DFT results

Compound	Symmetry	System	Method	Remark	Result	experiment
Cu₅CoS₈	R-3m, rhombohedral	-	TPSS	doubtful: it includes the strain energy of another functional's geometry	mixing enthalpy with respect to Fd-3m Co₃S₄ and Fd-3m Cu₃S₄ -38.02 meV per atom	-
Ta₆C₂N	P312, trigonal	V_{C}⁰ defect (site 2 of 2), 27-atom host supercell	PW91	-	electronic density of states near the Fermi level (within about 0.4 eV) 0.375 states/eV per atom	-
GaZnPS	R3m, rhombohedral	V_{Ga}⁰ defect, 28-atom host supercell	PBEsol+D3(BJ)	doubtful: the moment doesn't fit the electron count, so bands are partly filled on this k-mesh	cell spin magnetic moment 1.36 Bohr magnetons; max. atomic spin moment m_s 0.133 Bohr magnetons	-
L10 GaMn	-	(110) facet, film 9.4 angstroms in thickness	MACE-MPA-0 (machine-learned potential)	-	E_surf 1.28 J m-2	-
LiRbO	Pnma, orthorhombic	-	PBE	-	formation energy per atom -1.38 eV per atom	-
Ti₃Hf₂C₅	R-3m, rhombohedral	W_{Ti} defect (site 2 of 2), dopant: W, 11.1%	PBE	-	electronic density of states near the Fermi level (within about 0.4 eV) 0.211 states/eV per atom	-
MoWSi₄	C2/m, monoclinic	(100) facet, film 15.6 angstroms in thickness	PET-MAD-S 1.6 (machine-learned potential)	-	E_surf 2.14 J m-2	-
GeZrO4	Cmmm	(100) surface, 9.9 Å film	PBEsol	-	electron affinity (EA) 7.05 eV	-
NbTaNa₂O₆	P4/mmm, tetragonal	-	PBEsol	-	volume per atom 12.3 Å³ per atom	-
MoW	Pmmm, orthorhombic	Zr_{W} defect (next to 4 Mo and 4 W), dopant: Zr, 6.25%	WC	-	electronic density of states near the Fermi level (within about 0.4 eV) 0.509 states/eV per atom	-
InSb₃Se₄Te₂	-	two-dimensional crystal	PET-OMAD-S (machine-learned potential)	-	formation energy per atom -0.21 eV per atom	-
ZnTi₂Si	Pmmm, orthorhombic	-	PBEsol	-	formation energy per atom -0.49 eV per atom	-
MoWSe₃Te	P3m1, trigonal	V_{W}⁰ defect, 24-atom supercell, referenced to the pure elements	PBE+D3(BJ)	-	E_f 4.75 eV	-
Cr₂BaAs₂	I4/mmm, tetragonal	(101) facet, film 3.8 angstroms in thickness	SevenNet-0 (machine-learned potential)	not the ground state	E_surf 0.71 J m-2	-
Mo₂W	-	(001) surface slab, ~13 Å slab cut parallel to {110} of the cubic parent structure, with Co occupying the outermost Mo sites	PW91	-	electronic density of states near the Fermi level (within about 0.2 eV) 1.081 states/eV per atom; electron spin polarization in an energy window around E_F -33.57 %; max. atomic spin moment m_s 1.120 Bohr magnetons	-
NiCoGeSi	Pmc2₁, orthorhombic	-	SevenNet-0 (machine-learned potential)	-	modulus of rigidity (Hill average) 41.87 GPa; Hill Young's modulus E_H 115.6 GPa; ν_VRH 0.381; v_L (polycrystal) 5.505 km/s; S-wave velocity of the polycrystalline material 2.418 km/s; Debye temperature (elastic) 348.8 K	-
Zr₂Hf₃C₅	R-3m, rhombohedral	-	SevenNet-l3i5 (machine-learned potential)	-	modulus of rigidity (Hill average) 162.2 GPa; Hill Young's modulus E_H 394.4 GPa; C11 442.9 GPa; C12 121.0 GPa; C13 131.9 GPa; C33 427.8 GPa	-
Zn₃SSeTe	P3m1, trigonal	(11-20) facet, film 8.2 angstroms in thickness	Stillinger-Weber (force field)	-	E_surf 0.84 J m-2	-
ScCd₂CuS₄	I-42m, tetragonal	-	PBEsol	-	effective mass of electrons 0.30 m0	-
ZrHfScY₃O₁₀	Cm, monoclinic	-	SevenNet-0 (machine-learned potential)	-	volume per atom 15.4 Å³ per atom	-
Sb₄Se₃Te₃	C2/m, monoclinic	-	PBE	-	shortest interatomic contact 2.782 Å	-
PtAsF	P3m1	sheet, 2 layers	HSE06@PBE	doubtful	electron affinity (EA) 4.16 eV	-
Mo₃WS₈	Imm2, orthorhombic	Fe_{Mo} defect (site 2 of 2), 1-in-6 replacement	PET-OMat-S (machine-learned potential)	doubtful: it includes the strain energy of another functional's geometry	energy of substitution 2.42 eV	-
Co₃Mn₃AsP₂	P-62m, hexagonal	-	LDA	-	net spin moment 0.98 μB per atom	-
AlGa₃N₂P₂	Cm, monoclinic	(010) facet, film 7.0 angstroms in thickness	PBEsol	-	E_surf 0.90 J m-2	-
Sn₂S₃Se	Pmc2₁, orthorhombic	I_{Se} defect, 1-in-4 replacement	PBE+D3(BJ)	doubtful	energy of substitution -0.02 eV	-
rock-salt SnSe	Fm-3m, cubic	(110) facet, film 8.4 angstroms in thickness	HSE06	-	E_vac − E_VBM 4.78 eV	SnSe (orthorhombic (GeS-type, Pnma)): ionisation energy 4.92 eV ((100) face, XPS secondary cut-off)
Ga₂TeSe	P-3m1, trigonal	two-dimensional crystal, 1 layer thick	LAK	-	calculated E_gap 1.91 eV	GaTe0.5Se0.5 (alloy, monoclinic, C2/m): band gap 1.8 eV (nanostructure, photoluminescence)
wurtzite CdS	P6₃mc, hexagonal	(11-20) facet, film 6.2 angstroms in thickness	PET-OMat-S+D3(BJ) (machine-learned potential)	-	E_surf 0.54 J m-2	-
WTaTe₄	P-6m2, hexagonal	-	rev-vdW-DF2	doubtful: the average over energy may be far from the value at the Fermi level itself, and can even change the other way	electronic density of states near the Fermi level (within about 0.4 eV) 0.451 states/eV per atom	-
Al₄Li₉	C2/m, monoclinic	-	PBEsol	-	volume per atom 16.5 Å³ per atom	volume 17.14 Å³/atom (diffraction)
Al₂In₃P₅	Imm2, orthorhombic	V_{P}⁰ defect (site 1 of 3), 30-atom host supercell	PBEsol	doubtful: the moment doesn't fit the electron count, so bands are partly filled on this k-mesh	cell spin magnetic moment 0.885 Bohr magnetons; max. atomic spin moment m_s 0.079 Bohr magnetons	-